Task: estimate the DFT (PBEsol) result for ScGaO<sub>3</sub> in No. 194 (-1% uniaxial strain along [0001]).
Answer: unit-cell parameter a 3.300 angstrom, lattice constant c 11.62 angstrom, theoretical density 4.932 g/cc, mean nearest-neighbor separation 1.965 angstrom, shortest Sc nearest-neighbour distance 2.136 angstrom and longest Sc–X distance (X = first-shell neighbor) 2.136 angstrom

Task: estimate the LDA (VWN) result for Zr2Ag in I4/mmm (+1% uniaxial strain along [100]).
Answer: density of states within about 0.2 eV of the Fermi energy 0.616 states/eV per atom and average Fermi velocity 4.074 10⁵ m/s

Task: estimate the DFT (PBE) result for Al<sub>6</sub>ScInN<sub>8</sub> in No. 166 (+2% biaxial strain in the (0001) plane).
Answer: total energy per atom referenced to zero strain 12.93 meV per atom and average in-plane stress (tensile positive) 10.82 GPa

Task: estimate the MACE-MPA-0 (machine-learned potential) result for ζ′-Au<sub>5</sub>Sn.
Answer: cell volume per atom 19.0 Å3/atom
Measurements on it find a volume of 17.88 Å³/atom (diffraction).

Q: What does PBE+U give for tetragonal Sr<sub>2</sub>NiWO<sub>6</sub>?
A: The calculated gap between occupied and unoccupied bands at the sampled k-points (may overestimate the band gap, reported as 0 below 0.1 eV) is 3.65 eV.

Task: estimate the HSE06 hybrid DFT result for La<sub>2</sub>ScAlO<sub>6</sub> in No. 12.
Answer: calculated min. direct gap 5.541 eV

Q: What does PBE+D3(BJ) give for SnPtS<sub>2</sub>Se<sub>2</sub> in No. 156?
A: The cell volume per atom is 21.8 Å3/atom.

Q: What does DFT (PBE) give for SrCaTiSnO<sub>6</sub> in No. 82 (-0.5% biaxial strain in the (100) plane) (remark: doubtful)?
A: The conduction-band effective mass is 0.71 m0.

Q: What does PBE+U give for KCoSiO4 in Cc?
A: The cell volume per atom is 15.6 Å3/atom.

Task: estimate the r2SCAN meta-GGA result for rock-salt GeS.
Answer: cell volume per atom 19.6 Å3/atom
In experiments on GeS (Pnma), the volume is 20.48 Å³/atom (diffraction).

Q: What does r2SCAN meta-GGA give for CdZnO2 in R3m (+3% uniaxial strain along [0001], other dimensions held)?
A: The calculated min. direct gap is 0.268 eV.

Task: estimate the DFT (PBEsol) result for WMo3N2 in Imm2 (remark: doubtful: it includes the strain energy of another functional's geometry).
Answer: formation energy -0.39 eV/atom

Q: What does DFT (PBEsol) give for LiAg<sub>2</sub>P in No. 225?
A: The density of states within about 0.2 eV of the Fermi energy is 0.124 states/eV per atom.

Task: estimate the HSE06@PBE result for Al4Te2SeS in P3m1 (on the lattice of Ga4Te2SeS).
Answer: calculated electronic band gap 1.30 eV

Task: estimate the PET-MAD-S 1.6 (machine-learned potential) result for ordered Ti<sub>0.8</sub>Zr<sub>0.2</sub>N in No. 71.
Answer: shear modulus (VRH average) 147.8 GPa, Hill Young's modulus E<sub>H</sub> 368.9 GPa, ν<sub>H</sub> 0.248, polycrystalline longitudinal sound velocity 8.732 km/s, polycrystalline shear wave velocity 5.052 km/s and Debye temperature from elastic constants 771.9 K

Q: What does DFT (PBEsol) give for ordered Si<sub>0.5</sub>Sn<sub>0.5</sub> in No. 8?
A: The formation energy is 0.12 eV/atom.

Task: estimate the PET-OMAD-S (machine-learned potential) result for ordered In<sub>0.5</sub>Ga<sub>0.5</sub>Sb in No. 156.
Answer: shear modulus (VRH average) 22.15 GPa, Hill Young's modulus E<sub>H</sub> 56.89 GPa, C<sub>11</sub> 76.43 GPa, C<sub>12</sub> 28.05 GPa, C<sub>13</sub> 25.19 GPa and C<sub>33</sub> 85.49 GPa

Q: What does MACE-MPA-0+D3(BJ) (machine-learned potential) give for CuF2 in Pbca?
A: The cell volume per atom is 11.8 Å3/atom.
Experiment gives CuF2 (P21/c) a volume of 11.57 Å³/atom (diffraction).

Q: What does PET-OMat-S (machine-learned potential) give for TiVO<sub>4</sub> in No. 65?
A: The cell volume per atom is 10.5 Å3/atom.

Task: estimate the DFT (PBEsol) result for CsI in Fm-3m.
Answer: cell volume per atom 55.6 Å3/atom
When CsI (Pm-3m) is measured, the volume is 47.62 Å³/atom (diffraction).

Task: estimate the r2SCAN+D4 result for BaAlBO<sub>3</sub>F<sub>2</sub> in No. 190 (-1.5% biaxial strain in the (0001) plane) (remark: doubtful: the differences between the cells may be largely numerical noise or rounding).
Answer: hole effective mass (harmonic mean over directions) 3.883 m0

Q: What does DFT (PBE) give for PtCoSi4 in R-3m (at 16 GPa)?
A: The cell volume per atom is 13.5 Å3/atom.

Task: estimate the rev-vdW-DF2 result for Ta<sub>2</sub>W<sub>2</sub>Se<sub>5</sub>Te<sub>3</sub> in No. 156 (+4.5% biaxial strain in the (0001) plane).
Answer: total energy per atom referenced to zero strain 48.26 meV per atom and average in-plane stress (tensile positive) 7.024 GPa

Q: What does MACE-MPA-0+D3(BJ) (machine-learned potential) give for MgAl<sub>2</sub>SiO<sub>6</sub> in No. 187?
A: The cell volume per atom is 9.7 Å3/atom.